Simulation summary

Within DFT (LDA), Al6P5As (P3m1) is found to have a calculated band gap of 1.22 eV. NbScO4 (P-4m2, No. 115) was studied in hybrid DFT (HSE06), where its calculated band gap equals 3.23 eV. Experimentally, NbScO4 (monoclinic wolframite-type, P2/c) has a band gap of 4.8 eV (powder, UV-vis diffuse reflectance).